## C$_{9}$H$_{8}$ClNO$_{3}$ (space group P$\bar{1}$, triclinic), at 1.5 GPa
r2SCAN+D3(BJ) results
remark: doubtful: the cell isn't fully relaxed
volume: 9 Å^3/atom
measured: C9H8ClNO3 (P-1) at ambient pressure: volume = 10.76 Å³/atom (120 K, diffraction)

## WPd$_{3}$Cu$_{2}$ (space group P4/mmm, tetragonal), -2% biaxial strain in the (001) plane
EAM (force field) results
volume: 14 Å^3/atom

## Si$_{2}$BGe (space group C2/m, monoclinic)
DFT-PBEsol results
remark: doubtful: a label or description may not fit the structure that was computed
volume: 18 Å^3/atom

## Mg3Hg4Se2Te5 (space group R3m), at 6 GPa
PET-MAD-S 1.6 (machine-learned potential) results
volume: 29 Å^3/atom

## CsTlSe (space group P4/nmm, tetragonal)
DFT (r2SCAN) results
volume: 39 Å^3/atom

## NiRu$_{6}$Al (space group P4/mmm, tetragonal)
DFT-PBEsol results
volume: 13 Å^3/atom

## La$_{6}$AsP$_{4}$Bi (space group C2/m, monoclinic)
DFT (r2SCAN) results
volume: 30 Å^3/atom

## Sc$_{2}$GeO$_{4}$ (space group Fd$\bar{3}$m, cubic), at 12 GPa
hybrid DFT (HSE06) results
volume: 12 Å^3/atom

## 36H-silicon carbide
CHGNet 0.3.0 (machine-learned potential) results
volume: 10 Å^3/atom
measured: volume = 10.33 Å³/atom (diffraction)

## TcF$_{6}$ (technetium hexafluoride) (space group P$\bar{3}$1m, trigonal)
r2SCAN+D3(BJ) results
volume: 13 Å^3/atom

## C12H12N2Te2 (space group P-1), at 3 GPa
r2SCAN+rVV10 results
volume: 10 Å^3/atom

## Ba$_{4}$IrO$_{6}$ (space group R$\bar{3}$c, rhombohedral)
DFT (r2SCAN) results
volume: 17 Å^3/atom

## GaTaO$_{4}$ (gallium tantalate) (space group Cmmm, orthorhombic)
hybrid DFT (HSE06) results
volume: 11 Å^3/atom

## NiCo$_{3}$Si$_{8}$ (space group Cmmm, orthorhombic)
GFN1-xTB (tight binding) results
volume: 14 Å^3/atom

## Mo$_{3}$Se$_{2}$S$_{2}$ (space group C2/m, monoclinic)
DFT-PBEsol results
volume: 17 Å^3/atom

## Fe3CoPtNi7 (space group Pmm2)
DFT-PBEsol results
volume: 11 Å^3/atom